Computed values

HgIn [R3̄m] by PBE -> lattice constant a 3.679 Å, lattice parameter c 13.96 Å; vs measured: a = 3.576, c = 13.068 Å (diffraction)
Sr₃P₄ [Cc], Ge-on-P substitution (Ge_P) (8-fold site), 1 in 16 by PBE (remark: doubtful: it includes the strain energy of another functional's geometry) -> substitution energy E_sub 1.11 eV
ordered Ta₀.₅Nb₀.₅C(100) [C2/m], 4.4 Å film by RPBE -> mean density of states in a window of roughly ±0.2 eV centred on EF 0.310 states/eV per atom
RhCo(101̄0) [R3̄m], 6.1 Å film by PBE -> magnetization M 1.30 Bohr magnetons per atom
ordered KCl₀.₅Br₀.₅(112̄0) [R3̄m], 9.2 Å film by HSE06 -> computed minimum direct band gap 5.109 eV
TaWSe₄ [C2/m], two-dimensional (2D) nanosheet, 2 layers by PBE+D3(BJ) -> mean nearest-neighbor separation 2.553 Å, thickness excluding van der Waals radii 9.752 Å, mean interlayer distance 6.324 Å
Mg₂Si(110) [Fm3̄m], 11.2 Å film by HSE06@PBE -> ionisation energy 4.24 eV
InGaO₃(0001) [R3̄], 18.8 Å film by PBE (remark: doubtful: it includes the strain energy of another functional's geometry) -> specific surface energy 1.11 J m-2
ordered MoS₀.₇₅Te₁.₂₅ [P3m1] by PBE -> computed HOMO-LUMO gap 0.053 eV
GaBN2 [P3m1], neutral N vacancy (next to 3 B and 1 Ga), 36-atom cell by r2SCAN -> average displacement of first-nearest-neighbor atoms away from the defect site 0.118 Å, max. displacement of host atoms 0.429 Å
HfNbCN [R3m] by PW91 -> mean density of states in a window of roughly ±0.4 eV centred on EF 0.316 states/eV per atom
WGe₂(110) [I4/mmm], 7.0 Å film by PBE -> WF 4.37 eV
Ga₃As₂Sb(010) [Imm2], 12.4 Å film by MACE-MPA-0 (machine-learned potential) -> specific surface energy 0.56 J m-2
WSeTe [R3m], two-dimensional (2D) nanosheet, 3 layers by LDA (remark: doubtful) -> electron affinity 3.32 eV
Hf₃GeO₈ [P4̄3m], Zr-on-Hf substitution (Zr_Hf), 1 in 6 by PBE0 -> computed widest band gap in the vicinity of the Fermi level 6.454 eV, computed HOMO-LUMO gap 6.454 eV
wurtzite MgO(112̄0) [P6₃mc], 6.6 Å film by revPBE+D3(BJ) -> electron affinity 2.29 eV; vs measured: MgO (Fm-3m): electron affinity 0.85 eV